Simulation summary

SCAN predicts that simple cubic antimony has a mean Fermi velocity of 16.36 10⁵ m/s.
PBE+U predicts that RbSbV2O7 in P2/c has a lattice constant a of 8.611 Å, a lattice constant b of 5.147 Å, a lattice constant c of 7.251 Å and a β of the conventional cell of 101.1 °.
DFT-PBEsol gives In3AlO6 in R3 (+1.6% equibiaxial strain in (0001), other strain components zero) (remark: doubtful) a hole mass (harmonic mean over directions) of 2.593 m_e.
DFT (LDA) gives AlBN2 in P-4m2 a lowest optical phonon at the zone centre (negative if imaginary) of 431.1 cm⁻¹, a mean electronic relative permittivity of 4.775, a long-wavelength refractive index (mean over directions) of 2.185 and a birefringence (extraordinary less ordinary index) of 0.007.
DFT-r2SCAN gives Mo2WN3 in Cmc21 (lattice parameters set to Mo2CrN3 values) a density of states within about 0.4 eV of the Fermi level of 0.397 states/eV per atom.
DFT-PBEsol predicts that Ba2HfPbO6 in P4/mmm ((001) plane strained biaxially by -0.75%) has a calculated band gap of 0.49 eV.
PET-OMAD-S (machine-learned potential) gives Cs2AgYF6 in P4/mmm (P4/mmm order with 33% unlike pairs) a volume of 20.2 Å³/atom.
PBE+D3(BJ) gives Nb2WMoS8 in P3m1 ((0001) plane strained biaxially by +3%) a volume of 18.9 Å³/atom.
DFT-PBE gives CoCuAl2 in R3m a density of states within about 0.2 eV of the Fermi level of 0.748 states/eV per atom, a mean Fermi velocity of 3.190 10⁵ m/s, a spin polarisation near the Fermi level of -46.77 % and a largest spin moment on one atom of 1.030 μB.
DFT-PBEsol predicts that sodium oxide in Fm-3m has a lattice constant a of 5.529 Å, a density of 2.436 g/cm³, a mean distance to the nearest neighbour of 2.394 Å, a shortest distance from O to its first shell of neighbours of 2.394 Å and a longest distance from O to its first shell of neighbours of 2.394 Å. Measurements on Na2O (Fm-3m) find a = 5.56 Å (cF12) and a density of 2.39 g/cm³ (fluorite, X-ray).
DFT-PBE predicts that W2MoSi6 in C222 ((001) plane strained biaxially by +1.6%) has an energy relative to the unstrained cell of 8.206 meV/atom and a mean in-plane stress, positive in tension of 5.942 GPa.
PET-MAD-S 1.6 (machine-learned potential) gives LuScTa2O8 in Cm (-2% strain applied along the [100] axis) an energy relative to the unstrained cell of 3.447 meV/atom and a uniaxial stress, positive in tension of -3.894 GPa.
SevenNet-l3i5 (machine-learned potential) gives BaCoWSnO6 in F-43m a volume of 13.5 Å³/atom.
DFT-PBEsol gives LaFeGe3 in I4mm a density of states within about 0.2 eV of the Fermi level of 0.493 states/eV per atom, a Drude plasma energy (mean over directions) of 3.165 eV, a Drude plasma energy (in the basal plane) of 2.718 eV, a Drude plasma energy (along c) of 3.909 eV, a resistivity times mean free path, ρλ (mean over directions) of 19.57 10⁻¹⁶ Ω m² and a resistivity times mean free path, ρλ (in the basal plane) of 25.17 10⁻¹⁶ Ω m².
SevenNet-l3i5 (machine-learned potential) gives Sr3Hf2ZrO9 in P4/mmm a volume of 14.4 Å³/atom.
SevenNet-l3i5+D3(BJ) (machine-learned potential) predicts that LuAgPF in R3m (at 2 GPa) has a volume of 15.8 Å³/atom.
DFT-PBEsol gives Fe7Co in P2/m (-3% strain along [010], no Poisson relaxation) a mean distance to the nearest neighbour of 2.369 Å, a shortest distance from Co to its first shell of neighbours of 2.370 Å and a longest distance from Co to its first shell of neighbours of 2.420 Å.
DFT-PBE predicts that Pt2Ni2GeSi3 in Pm (+1% biaxial strain in the (100) plane) has a density of states within about 0.2 eV of the Fermi level of 0.277 states/eV per atom, an energy relative to the unstrained cell of 2.133 meV/atom and a mean in-plane stress, positive in tension of 2.313 GPa.
DFT-r2SCAN gives AlB2N3 in Cmc21 a longest distance from Al to its first shell of neighbours of 1.859 Å.
MACE-MPA-0 (machine-learned potential) predicts that CrFeB8 in P2/m ((001) plane strained biaxially by -1.2%) has a volume of 7.2 Å³/atom.
MACE-MPA-0 (machine-learned potential) gives Sr2RuNbO6 in P4/mbm a formation energy of -2.50 eV/atom.
DFT-PBE gives W3Mo2CrN6 in C2/m ((001) plane strained biaxially by +1.2%) a longest distance from N to its first shell of neighbours of 2.296 Å and a strain normal to the (001) plane of -0.786 %.
GFN1-xTB (tight binding) gives hexagonal-diamond Ge in P63/mmc a shear modulus (Hill average) of 31.53 GPa, a Young's modulus (Hill average) of 82.24 GPa, an elastic constant C11 of 115.7 GPa, an elastic constant C12 of 54.46 GPa, an elastic constant C13 of 40.16 GPa and an elastic constant C33 of 128.1 GPa. As measured, Ge (Fd-3m) has a shear modulus of 54.5 GPa (isotropic aggregate from single-crystal data) and a Young's modulus of 129 GPa.
vdW-DF-cx predicts that platinum diselenide in P-3m1 (lattice parameters set to PtS2 values) has a density of states within about 0.2 eV of the Fermi level of 0.277 states/eV per atom, a shear modulus (Hill average) of 59.97 GPa, a Young's modulus (Hill average) of 161.2 GPa, an elastic constant C11 of 294.1 GPa, an elastic constant C12 of 140.0 GPa and an elastic constant C13 of 144.7 GPa.
PW91 gives hexagonal diamond silicon in P63/mmc (+1% strain along [1-100], no Poisson relaxation) a calculated smallest direct gap of 0.878 eV. In experiments on unstrained Si (crystalline silicon, Fd-3m), the smallest direct gap is 3.35 eV (E0' transition).
DFT (LDA) predicts that HZO in Pc ((010) plane strained biaxially by +1.5%) has a calculated band gap of 3.70 eV.
DFT-PBEsol predicts that GeSi9 in Cm has a calculated smallest direct gap of 0.819 eV.
PBE0@PBE predicts that Al5GaSb6 in P31m has a calculated smallest direct gap of 1.943 eV.
GLLB-SC predicts that Sc4Ga3BN8 in Pm (at a pressure of 3 GPa) has a hole mass (harmonic mean over directions) of 1.442 m_e.
rigid-ion Morse (force field) gives Sn3GeO8 in R-3 a shear modulus (Hill average) of 127.8 GPa, a Young's modulus (Hill average) of 326.3 GPa, an elastic constant C11 of 446.1 GPa, an elastic constant C12 of 167.5 GPa, an elastic constant C13 of 131.0 GPa and an elastic constant C33 of 444.1 GPa.
DFT-PBEsol predicts that WSSe in P-3m1 ((0001) plane strained biaxially by +1%) (remark: doubtful: the gap is so narrow that the bands may be crossed or inverted) has a calculated smallest direct gap of 1.026 eV. In experiments on WSSe (alloy, P63/mmc), the optical gap is 1.77 eV (1 layer, micro-photoluminescence peak).
DFT-r2SCAN gives cesium platinum iodide in Fm-3m a lowest optical phonon at the zone centre (negative if imaginary) of 25.37 cm⁻¹ and a birefringence (extraordinary less ordinary index) of 0.000.